Mn3Co4Al (I4/mmm), (001) facet | r2SCAN | surface energy: 2.22 J/m²
ZrBi (Cmcm) | r2SCAN, with faces that a learned potential relaxed and DFT didn't | E_f (5 nm NP, from slabs relaxed by MLIP, not DFT): -0.241 eV/atom
skutterudite PrRu4As12, (301) facet | r2SCAN | surface energy: 1.28 J/m²
Sm4PdO7 (P-1) | r2SCAN (remark: 4f moments left out) | net magnetic moment μ: 0.00 μB per atom
YPt2Zn3 (P6/mmm), (11-21) facet | r2SCAN | work function: 4.05 eV
Ag2CdGeS4 (Pmn21) | DD-r2SCANH with spin-orbit coupling | theoretical energy band gap: 2.07 eV; vs observed: Ag2CdGeS4 (orthorhombic, Pna2_1, Pna21): band gap 2.32 eV
ScIn3S6 (R3) | HSE06 | theoretical energy band gap: 2.36 eV
Ba2Bi2O5 (P21/c), interstitial Ag | the study of a defect (r2SCAN, against HSE06's band edges) | E_form (mid-gap Fermi level, growth conditions favoring the defect): 2.10 eV | formation energy of interstitial Ag at mid-gap, referenced to elemental Ag: 2.10 eV
YbIrSb (Pnma) | the RPA on formation and cohesion (on r2SCAN's orbitals) | random-phase-approximation (RPA) formation energy: -0.82 eV/atom | cohesive energy in the random-phase approximation: 4.68 eV/atom
SnTeS (P2_1/c) | r2SCAN+rVV10 | hole effective mass in the lightest direction: 0.39 m0 | highest hole effective mass in any crystal direction: 6.29 m0 | magnitude of the exchange splitting of the valence band edge: 0.00 eV | energy separation to the next band at the valence band maximum: 0.31 eV
BiAsS3 (Pnma) | r2SCAN | r2SCAN high-frequency relative permittivity: 10.69
LiTmSiO4 (Pnma) | r2SCAN | bulk modulus B_0: 99 GPa
Fe2IrB2 (P4/mbm) | r2SCAN | ρ_calc: 11.00 g/cm³ | energy relative to competing phases: 88 meV/atom | atomization energy per atom: 5.92 eV/atom | density of states at the Fermi level: 0.53 per eV per atom
Sr2CaTeO6 (P21/c), (001) surface | HSE06, as a correction to r2SCAN (remark: from the mean of two faces 1.1 eV apart; about 1.5 eV less on a face of like energy) | EA (HSE06): 0.66 eV | ionization energy of the lowest-energy surface (HSE06): 6.13 eV
rhombohedral BaTiO3 | a fit to the RPA's screening (on r2SCAN's bands) | screening parameter: 1.45 Å⁻¹
NaAlSe2 (I4/mcm) | HSE06 | theoretical energy band gap: 3.31 eV
Ca3Ta4O12F2 (R-3m) | r2SCAN+U, scaled to measurement | Mn²⁺ emission energy (r2SCAN+U): 1.92 eV
La5Pb2Sb (Pbam), spin polarisation off | r2SCAN+rVV10 | ρ_calc: 7.40 g/cm³ | atomization energy per atom: 4.62 eV/atom | density of states at the Fermi level: 1.113 per eV per atom
NbVO4 (P2_1/c) | a search for hops corrected in HSE06 (with a learned potential, which alone relaxed some or all structures) | 3D migration barrier of interstitial H (HSE06): 1.466 eV
SrPd2Bi2 (P2_1/m) | r2SCAN+rVV10 | cell volume per atom: 25.2 Å³ per atom
Mn7As10O18Cl8 (P-1) | r2SCAN+U+rVV10 (remark: the magnetic order is undecided) | site magnetic moment (max.): 4.28 μB | saturation magnetization: 0.08 T | E(lowest non-FM order) − E(FM): -3 meV per magnetic atom
Lu4GeSe3 (I4/mmm) | r2SCAN+rVV10 | shear elastic modulus: 57 GPa | elastic modulus: 140 GPa
Cs2WO4 (Pnma), (201) surface | r2SCAN+rVV10 | surface energy: 0.37 J/m²
HfNbC (Imma) | r2SCAN | weighted surface energy of the Wulff shape: 2.25 J/m² | Wulff area fraction of the main facet family: 49 % | flatness of the Wulff construction: 1.056 | elongation of the crystal's equilibrium form: 1.01 | equilibrium crystal shape (ECS) sphericity Ψ: 0.90 | 5 nm particle formation energy: -0.330 eV/atom
Ho2NiMnO6 double perovskite | r2SCAN+U (remark: 4f moments left out) | site magnetic moment (max.): 2.70 μB | saturation magnetization: 0.54 T | E(lowest non-FM order) − E(FM): 11 meV per magnetic atom
Mg2AsN3 (Cmc2_1) | HSE06 | theoretical E_g (direct): 4.25 eV
CoSc7Cl12 (R-3) | HSE06 | theoretical energy band gap: 0.58 eV
Ti3Te2 (I4/mmm), (001) facet | optB86b-vdW | work function: 4.28 eV
ScTaGe (P4/nmm), (001) facet | r2SCAN | surface energy: 1.12 J/m²
mackinawite (FeS) (P4/nmm), spin polarisation off | r2SCAN | cell volume per atom: 16.6 Å³ per atom; vs observed: FeS (P4/nmm): volume 17.03 Å³/atom (298 K, diffraction)
CuAs2O6 (C2/m) | r2SCAN+U+rVV10 | shear elastic modulus: 51 GPa | elastic modulus: 139 GPa
ordered InSb0.75P0.25 (Pmm2) | r2SCAN+rVV10 | cell volume per atom: 32.2 Å³ per atom